Calculated properties

Crystal, Space group, System, observed, Method, Remark, Result
TiPtS3Se, P3m1, +1.6% biaxial strain in the (0001) plane, -, r²SCAN+D3(BJ), doubtful: the gap is so narrow that the bands may be crossed or inverted, calculated smallest direct gap 0.115 eV
rutile SnO2, P42/mnm, "+2% biaxial strain in the (100) plane, other dimensions held", unstrained SnO2 (P42/mnm): band gap = 3.5 eV (approximate), LC-ωPBE, -, calculated smallest direct gap 7.870 eV
strontium bismuth niobium oxide (Sr2BiNbO6), R-3, -, -, MN12-SX, -, calculated smallest direct gap 3.301 eV
NaAuF4, I4/mcm, -, -, GGA-PBEsol, -, calculated smallest direct gap 2.163 eV
lithium oxide (LiO), C2/m, at 3 gigapascals, "LiO (P63/mmc) at ambient pressure: optical gap = 3.0 eV (powder, 295 K, UV/Vis diffuse reflectance)", HSE, -, calculated smallest direct gap 5.253 eV
CsCdTlF4, I4mm, on the lattice of CsMgTlF4, -, evGW0@r²SCAN, -, calculated smallest direct gap 6.649 eV
PbTe, P63/mmc, +1.6% uniaxial strain along [11-20], "unstrained PbTe (rocksalt, Fm-3m): smallest direct gap = 0.32 eV (300 K)", HSE, -, "calculated smallest direct gap 0.470 eV; energy relative to the unstrained cell 1.041 meV/atom; uniaxial stress, positive in tension 0.599 GPa"
Zn2Mg2SeTe3, R3m, "+2% [11-20] uniaxial strain, lateral dimensions fixed", -, mTASK, -, calculated smallest direct gap 2.964 eV
TlHfS2Cl, P2_1/m, -, -, GGA-PBEsol, -, calculated smallest direct gap 1.173 eV
lithium silver tantalum selenide (LiAgTa2Se6), R3, -, -, DFT-LDA, -, calculated smallest direct gap 0.678 eV
B1 MgO, -, -, band gap = 7.83 eV, PBEsol+D3(BJ), -, calculated smallest direct gap 4.687 eV
GeSi3, Cmcm, -, -, MS2, -, calculated smallest direct gap 0.990 eV
In3Al2P4Sb, Imm2, uniaxial strain ε = -1.6% along [100], -, DFT-LDA, -, calculated smallest direct gap 0.475 eV
CuAu-ordered GaAlAs2, P-4m2, at 8 GPa, -, HSE, -, calculated smallest direct gap 2.038 eV
BiAsTe2S, P2/m, -, -, MS1, -, calculated smallest direct gap 0.334 eV
CsLi2SbBr6, R-3, -, -, GGA-PBEsol, -, calculated smallest direct gap 2.915 eV